Computed values

Crystal, Symmetry, Case, measured, Method, Remark, Volume [Å³/atom]
Al2Ag2La, I4/mmm, +0.75% isotropic strain within the (110) plane, -, r²SCAN+SOC, -, 22
indium antimonide-I, -, -, volume 33.85 Å³/atom (diffraction), DFT (PBEsol), -, 35
MoNbTa4C3, P3m1, -, -, MACE-MPA-0 (machine-learned potential), -, 14
AlGa3PAs3, P3m1, -2% isotropic strain within the (0001) plane, -, mBEEF, -, 22
Zn3AuPd2, P4/mmm, at 10 GPa, -, HSE06 hybrid DFT, -, 14
YInO3 (yttrium indium oxide), Pnma, +1.6% isotropic strain within the (010) plane, unstrained YInO3 (P63cm): volume 13.86 Å³/atom (diffraction), DFT (PBEsol), -, 13
low-pressure magnesium boron nitride, -, -1.5% isotropic strain within the (0001) plane, unstrained Mg3BN3 (P63/mmc): volume 12.46 Å³/atom (diffraction), PET-MAD-S 1.6 (machine-learned potential), -, 12
IrNaS2, R-3m, -, -, DFT (PBEsol), -, 18
GaAl6Sb3As4, R3m, -, -, DFT (PBEsol), -, 26
ZrCa6Se8, Fm-3m, -1.2% isotropic strain within the (111) plane, -, r2SCAN meta-GGA, -, 27
WGe2 (tungsten digermanide), I4/mmm, -, -, HSE06 hybrid DFT, -, 15
Heusler GaNi2Nb, Fm-3m, -, -, r2SCAN meta-GGA, -, 13
SnGa2MgN4, Pmm2, -, -, PET-MAD-S 1.6 (machine-learned potential), -, 13
Ge9Si, I-4, -, -, HSE06 hybrid DFT, -, 23
AlFe2Si, P4/mmm, -1.2% isotropic strain within the (100) plane, -, DFT-LDA, -, 10
PtRh3Ir2Ti2, Fmmm, -, -, r2SCAN meta-GGA, -, 14
MoW3S5Se3, P3m1, "ε_[11-20] = -0.8%, uniaxial", -, rVV10, -, 20
SnMoS2Se2, P-6m2, -, -, BEEF-vdW, doubtful: it relaxed to a cell whose proportions differ from the given one's by over 8%, 23
TaSrNO2, I4cm, -, -, DFT (PBEsol), -, 13
Mg3ZnO4, C2/m, at 3 GPa, -, r2SCAN meta-GGA, -, 9
AgAlSe2 (silver aluminum selenide), P3m1, "ε_[1-100] = -1.5%, uniaxial", unstrained AgAlSe2 (I-42d): volume 23.83 Å³/atom (diffraction), r2SCAN meta-GGA, -, 21
CTiV, P3m1, "(1,1) superlattice", -, r2SCAN meta-GGA, -, 12
Cu4TiAgPt4, Pmmm, at 10 GPa, -, PET-OMat-S (machine-learned potential), -, 14
Ni6TaSb, Cmmm, -, -, PET-OMat-S (machine-learned potential), -, 13
GaAsO4 (gallium arsenate), Cmmm, -, "GaAsO4 (P3121): volume 13.63 Å³/atom (293 K, diffraction)", r2SCAN meta-GGA, -, 10
Sn2Rh, Fm-3m, +1% isotropic strain within the (001) plane, unstrained Sn2Rh (I4/mcm): volume 19.25 Å³/atom (diffraction), r²SCAN+rVV10, -, 21
Zn2MgCaBa2Se6, C2/m, -, -, DFT (PBEsol), -, 25
Li2NaSe9, Imm2, -, -, MACE-MPA-0 (machine-learned potential), -, 26
NaGaPbO4, I-4, -, -, DFT-LDA, doubtful: it relaxed to a cell whose proportions differ from the given one's by over 8%, 16
Al2GaN3, P-3m1, at 4 GPa, -, PET-OMat-S (machine-learned potential), -, 9
Sn2ZrS4Se2, P3m1, "ε_[11-20] = +1.5%, uniaxial", -, MACE-MPA-0+D3(BJ) (machine-learned potential), -, 23
Al2Li2S3Se, C2, -, -, DFT (PBEsol), -, 20